First-principles data

Ga7N4As3 (R3m) was studied in PET-OMAD-S (machine-learned potential), where its V/N equals 15.7 Å3/atom. Within PBE, CaSrTi2O6 (Pmm2) is found to have a V/N of 12.3 Å3/atom. the silver indium selenide AgInSe2 (P4/nmm) (-3% (001) biaxial strain) was studied in PET-OMAD-S (machine-learned potential), where its V/N equals 21.8 Å3/atom. Experimentally, unstrained AgInSe2 (I-42d) has a volume of 27.27 Å³/atom (diffraction). Within PBE, the rubidium tin oxide Rb2SnO2 (P212121) (-1.5% (001) biaxial strain) is found to have a V/N of 25.2 Å3/atom. In the lab, unstrained Rb2SnO2 (P212121) shows a volume of 24.10 Å³/atom (diffraction). ordered ZrW0.5Mo0.5N2 (Cm) was studied in PBEsol, where its V/N equals 10.9 Å3/atom. BiMg3PAs2 (P-6m2) was studied in LDA, where its V/N equals 28.3 Å3/atom. Within PBEsol, the Ni-Cu-Al compound NiCuAl5 (R3m) is found to have a V/N of 14.2 Å3/atom. Within PBE, the manganese sulfide Mn5S8 (C2/m) is found to have a V/N of 17.4 Å3/atom. Within PBE, LaNi2Sn2 (I4/mmm) is found to have a V/N of 21.7 Å3/atom. Within rigid-ion Morse (force field), ordered Mg0.5Zn0.5O (R3m) (-0.8% (0001) biaxial strain) is found to have a V/N of 11.8 Å3/atom. AlB2N3 (Cmc21) (at 4 GPa) was studied in PBE, where its V/N equals 7.2 Å3/atom. GaTlPAs (I-4m2) was studied in PBEsol, where its V/N equals 24.8 Å3/atom. Within PET-MAD-S 1.6 (machine-learned potential), ordered Ga0.5Al0.5As (Pmn21) is found to have a V/N of 22.9 Å3/atom. Within RPBE, CuZnO2 (P3m1) is found to have a V/N of 12.6 Å3/atom. Na3SbO4 (I-43m) was studied in MACE-MPA-0 (machine-learned potential), where its V/N equals 14.7 Å3/atom. In the lab, Na3SbO4 (P2/c) shows a volume of 12.21 Å³/atom (diffraction). Within PBE, the sodium silver arsenide NaAgAs (P63/mmc) is found to have a V/N of 20.1 Å3/atom. Within PBE+D3(BJ), ordered W0.75Mo0.25S2 (Imm2) (-3% (010) biaxial strain) is found to have a V/N of 16.5 Å3/atom. VTiCN (P4/mmm) was studied in PBEsol, where its V/N equals 9.1 Å3/atom. WSTe (P-6m2) (uniaxial strain ε = +3.6% along [11-20]) was studied in MACE-MPA-0+D3(BJ) (machine-learned potential), where its V/N equals 21.5 Å3/atom. Within GFN1-xTB (tight binding), Ga5AlAs6 (P3m1) (+0.8% uniaxial strain along [1-100]) is found to have a V/N of 23.8 Å3/atom. diamond-cubic Ge (Fd-3m) was studied in Tersoff (force field), where its V/N equals 22.6 Å3/atom. In the lab, Ge (Fd-3m) shows a volume of 22.63 Å³/atom (diffraction). the cobalt silicide CoSi (F-43m) was studied in rSCAN, where its V/N equals 16.2 Å3/atom. Within r2SCAN, the strontium chromium tin oxide Sr2CrSnO6 (Fm-3m) is found to have a V/N of 12.3 Å3/atom. Within PBE, KCsH6GeO6 (R3) is found to have a V/N of 11.8 Å3/atom. Within MACE-MPA-0 (machine-learned potential), CdZn2HgSe2Te2 (Cmm2) is found to have a V/N of 30.0 Å3/atom. Bi2RuFeO6 (C2/m) (at 4.5 GPa) was studied in PBEsol (remark: doubtful), where its V/N equals 11.6 Å3/atom. Within PBE, ordered HgSnSTe0.5Se0.5 (Pmm2) is found to have a V/N of 26.3 Å3/atom. ordered HgS0.5Te0.5 (P3m1) (+2% (0001) biaxial strain) was studied in AM05, where its V/N equals 31.6 Å3/atom. SnCsBrCl2 perovskite (P4/mmm) was studied in PBE, where its V/N equals 37.4 Å3/atom. Within Stillinger-Weber (force field), ordered Cd0.25Zn0.75S0.75Se0.25 (Pm) (+0.5% (001) biaxial strain) is found to have a V/N of 22.0 Å3/atom. MnMo3P4 (P-6m2) (at 5 GPa) was studied in PBEsol, where its V/N equals 13.2 Å3/atom. AlGa2AsSb2 (P3m1) (+1% (0001) biaxial strain) was studied in r2SCAN, where its V/N equals 27.4 Å3/atom.